Calculated properties

crystal	space group	system	method	remark	result	lab value
Li2TeO3	C2/c	-2.4% biaxial strain in the (001) plane	PBE+D3(BJ)	-	lattice constant a 4.881 Å; lattice constant b 9.314 Å; lattice constant c 13.30 Å; density 4.182 g/cm³; mean distance to the nearest neighbour 1.884 Å; shortest distance from Li to its first shell of neighbours 1.887 Å	-
alpha-AlH3	-	biaxial ε∥ = -0.8%, (0001) plane	PBE	doubtful	hole mass (harmonic mean over directions) 2.849 m_e	-
ZrCl3	P63/mcm	+2% biaxial strain in the (11-20) plane, other dimensions held	PBEsol	doubtful	density of states within about 0.2 eV of the Fermi level 0.426 states/eV per atom	-
Dy2O2Te	I4/mmm	-	PBE	-	volume 19.8 Å³ per atom	volume = 19.09 Å³/atom (diffraction)
HfVSe4	Cmmm	-	MS2	doubtful: it includes the strain energy of another functional's geometry	formation energy -0.88 eV per atom	-
WO3	Pm-3m	-	PBEsol	-	volume 13.8 Å³ per atom	WO3 (P21/c): volume = 13.24 Å³/atom (diffraction)
Nb6CN2	P-3m1	-	WC	-	computed band gap 0.00 eV	-
Ge3Si3N8	Imm2	-3% uniaxial strain along [100]	PBE	doubtful	energy relative to the unstrained cell 13.04 meV/atom	-
HfTaSi4	Pmma	in the TiTaSi4 lattice	PBE	-	density of states within about 0.4 eV of the Fermi level 0.350 states/eV per atom	-
InGa2N3	Cm	biaxial ε∥ = +3%, (001) plane	GFN1-xTB (tight binding)	-	energy relative to the unstrained cell 13.56 meV/atom; mean in-plane stress, positive in tension 4.842 GPa	-
2H-GeC	-	B4-type starting model	PBEsol	-	volume 12.0 Å³ per atom	-
Zn2InAl3O8	R-3m	-	r2SCAN	-	volume 10.2 Å³ per atom	-